crystal & space group & case & theory & result & observed \\
\hline
ZnIr₂Te₄ & Fd-3m, cubic & - & HSE06 & calculated smallest direct gap 1.364 eV & - \\
BeCd₃Te₄ & Amm2, orthorhombic & - & HSE06 & calculated smallest direct gap 1.827 eV & - \\
Al₅AsSb₄ & R3m, rhombohedral & -2.4% (0001) biaxial strain, out-of-plane dimension fixed & HSE06 & calculated smallest direct gap 1.225 eV & - \\
In₂GaAsSb₂ & P-4m2, tetragonal & external pressure of 8 GPa & HSE06 & calculated smallest direct gap 0.784 eV & - \\
LuAl₂N₃ & Imm2, orthorhombic & - & HSE06 & calculated smallest direct gap 3.291 eV & - \\
BeZnPb₂N₄ & I-4, tetragonal & - & M06-SX & calculated smallest direct gap 0.647 eV & - \\
In₂SnI₄ & C2/m, monoclinic & - & DSH & calculated smallest direct gap 2.516 eV & - \\
ramsdellite TiO2 & Pnma & +2.4% biaxial strain in the (100) plane & DD-RSH-CAM & calculated smallest direct gap 5.274 eV & unstrained TiO2 (anatase, I41/amd): smallest direct gap 3.98 eV (experiment quoted from earlier work) \\
Ca2SnTe3 & Immm & -1% uniaxial strain along [010] & HSE06 & calculated smallest direct gap 1.580 eV & - \\
InGa₂AlSb₄ & I-42m, tetragonal & - & sX-LDA & calculated smallest direct gap 0.709 eV; hole mass (harmonic mean over directions) 0.113 m_e & - \\
chalcopyrite CdSiAs₂ & - & [110]–[001] shear strain: +1.5% & B3LYP+SOC & calculated smallest direct gap 1.233 eV; energy relative to the unstrained cell 0.833 meV/atom; shear stress 0.713 GPa & unstrained CdSiAs2 (chalcopyrite, I-42d): band gap 1.55 eV \\
HfSiC₂ & Pmc2₁, orthorhombic & - & B3LYP & calculated smallest direct gap 1.621 eV & - \\